Calculated properties

Compound & measured & Theory & Atomic volume [A^3/atom] \\
\hline
iridarsenite (IrAs$_2$) & volume = 17.34 Å³/atom (diffraction) & LDA & 17.3 \\